Calculated properties

[r2SCAN+U+rVV10] CoWO3(SeO4) (P-1): computed minimum direct energy gap = 3.17 eV
[HSE06] monoclinic zirconium(IV) oxide (C2/m, no. 12): computed minimum direct energy gap = 6.25 eV, computed E_gap with SO coupling = 6.08 eV; vs experimental value: ZrO2 (monoclinic, P21/c): smallest direct gap 5.3 eV (electron energy loss spectroscopy); ZrO2 (phase not stated): band gap 5.7 eV (approximate)
[r²SCAN] monoclinic O5 Pm1 Sc1 Si1 (P2_1/c, no. 14) (remark: 4f levels left out): computed minimum direct energy gap = 5.25 eV
[r2SCAN+rVV10] triclinic tellurium(II) oxide (P1, no. 1): computed minimum direct energy gap = 1.10 eV
[r²SCAN] orthorhombic Ag1 Ba2 O5 Ta1 (Cmcm, no. 63): computed minimum direct energy gap = 2.40 eV
[HSE06] monoclinic Li1 Mo1 O6 V1 (Cm, no. 8): computed minimum direct energy gap = 4.18 eV
[HSE06] HfZrO4 (Cmmm): computed minimum direct energy gap = 5.37 eV, crystallographic density D_x = 7.29 g/cm^3
[r2SCANh] rhombohedral Ag1 As1 Mo1 S1 (R3m, no. 160): computed minimum direct energy gap = 1.61 eV, crystallographic density D_x = 7.18 g/cm^3, E_hull (compound itself excluded from the hull) = 85 meV atom⁻¹
[r2SCANh] SiB5C (Cm): computed minimum direct energy gap = 3.60 eV, crystallographic density D_x = 2.65 g/cm^3, E_hull (compound itself excluded from the hull) = 81 meV atom⁻¹
[HSE06] rhombohedral Na1 S2 Sm1 (R-3m, no. 166) (remark: 4f levels left out): computed minimum direct energy gap = 3.85 eV
[r²SCAN] monoclinic Al1 Mo1 S5 Zr1 (Cm, no. 8): computed minimum direct energy gap = 0.86 eV
[HSE06] Cu2MgGeSe4 (I-4): computed minimum direct energy gap = 1.30 eV